{"compound": "hcp Cd", "space_group": "P63/mmc", "method": "SCAN", "elastic modulus C33 [GPa]": 43.7, "elastic modulus C44 [GPa]": 17.2, "elastic modulus C66 [GPa]": 42.8, "lab value": "C33 51.3 GPa (hexagonal, single crystal, 293 K, isothermal), C44 18.5 GPa (hexagonal, single crystal, 293 K, ultrasonic), C66 37.74 GPa (single crystal, 300 K)"}
{"compound": "B1 lanthanum monosulfide", "method": "HSE06+D3", "elastic modulus C33 [GPa]": 244, "elastic modulus C44 [GPa]": 22.3, "elastic modulus C66 [GPa]": 22.3}
{"compound": "half-Heusler HfCoSb", "space_group": "F-43m", "method": "RPBE", "elastic modulus C33 [GPa]": 257, "elastic modulus C44 [GPa]": 70.0, "elastic modulus C66 [GPa]": 70.0}
{"compound": "rock-salt yttrium monosulfide", "space_group": "Fm-3m", "method": "r2SCAN+D3", "elastic modulus C33 [GPa]": 256, "elastic modulus C44 [GPa]": 26.8, "elastic modulus C66 [GPa]": 26.8, "lab value": "C44 30 GPa"}
{"compound": "rutile titanium dioxide", "space_group": "P4_2/mnm", "method": "vdW-DF2", "elastic modulus C33 [GPa]": 443, "elastic modulus C44 [GPa]": 112, "elastic modulus C66 [GPa]": 201, "lab value": "C33 484 GPa (rutile, single crystal, 293 K), C44 125 GPa (rutile, single crystal, 293 K), C66 188.6 GPa (rutile, single crystal)"}
{"compound": "diamond-cubic germanium", "space_group": "Fd-3m", "method": "SCAN", "elastic modulus C33 [GPa]": 125, "elastic modulus C44 [GPa]": 66.8, "elastic modulus C66 [GPa]": 66.8, "lab value": "C44 67 GPa (diamond, single crystal)"}
{"compound": "NaCaB5O6(OH)6·5H2O", "space_group": "P-1", "method": "MS2", "elastic modulus C33 [GPa]": 62.3, "elastic modulus C44 [GPa]": 17.3, "elastic modulus C66 [GPa]": 11.5}
{"compound": "zinc-blende boron nitride", "method": "LAK", "elastic modulus C33 [GPa]": 825, "elastic modulus C44 [GPa]": 465, "elastic modulus C66 [GPa]": 465, "lab value": "C44 480 GPa (cubic)"}
{"compound": "rhombohedral bismuth", "method": "DFT (LDA)", "elastic modulus C33 [GPa]": 49.8, "elastic modulus C44 [GPa]": 18.4, "elastic modulus C66 [GPa]": 30.4, "lab value": "C33 38.2 GPa (single crystal, 295 K), C44 11.23 GPa (single crystal, 298 K, adiabatic), C66 19.41 GPa (290 K, ultrasonic pulse echo)"}
{"compound": "γ-Ge3N4", "space_group": "Fd-3m", "method": "MS2", "elastic modulus C33 [GPa]": 403, "elastic modulus C44 [GPa]": 239, "elastic modulus C66 [GPa]": 239}
{"compound": "rock-salt europium selenide", "method": "r2SCANh", "elastic modulus C33 [GPa]": 114, "elastic modulus C44 [GPa]": 24.1, "elastic modulus C66 [GPa]": 24.1, "lab value": "C44 22.8 GPa (cubic, 77 K)"}
{"compound": "zinc-blende cadmium telluride", "method": "r2SCAN+rVV10", "elastic modulus C33 [GPa]": 53.1, "elastic modulus C44 [GPa]": 19.4, "elastic modulus C66 [GPa]": 19.4, "lab value": "C44 20.4 GPa (cubic)"}